DFT results

CHGNet 0.3.0 (machine-learned potential) predicts that cubic ZnCdCo4O8 (F-43m) has a bulk modulus of 121 GPa. DFT (LDA) predicts that α-quartz silicon(IV) oxide (P3221) (remark: doubtful: it includes the strain energy of another functional's geometry) has an energy of formation of -3.23 eV per atom. In experiments on SiO2 (P3221), the formation enthalpy is -910.9 kJ/mol (low quartz (α-quartz), 298 K). DFT-PBEsol predicts that δ′-dititanium nitride (I41/amd) has a volume of 12.3 Å³ per atom. Experimentally, Ti2N (I41/amd) has a volume of 12.58 Å³/atom (diffraction). DFT-r2SCAN gives hexagonal Hf3Al3C5 (P63/mmc) (biaxially strained by +2% in the (10-10) plane) a volume of 12.2 Å³ per atom. DFT-PBEsol predicts that InB4N5 (R3m) (remark: doubtful: the result may have an error that comes from the set-up or the analysis) has a mean distance from the In site to its 4 nearest neighbours of 2.534 Å. rSCAN predicts that NaO3Cl (P21/m) has a computed smallest direct gap of 5.738 eV. PBE+D3(BJ) gives rhombohedral NbReS2Se2 (R3m) (remark: doubtful: the average over energy may be far from the value at the Fermi level itself, and can even change the other way) a density of states within about 0.2 eV of the Fermi level of 0.665 states/eV per atom. PBEsol+U gives CdZnW2O8 (P2) (-0.8% biaxial strain in the (100) plane) an energy relative to the unstrained cell of 1.060 meV/atom and a mean in-plane stress, positive in tension of -1.662 GPa.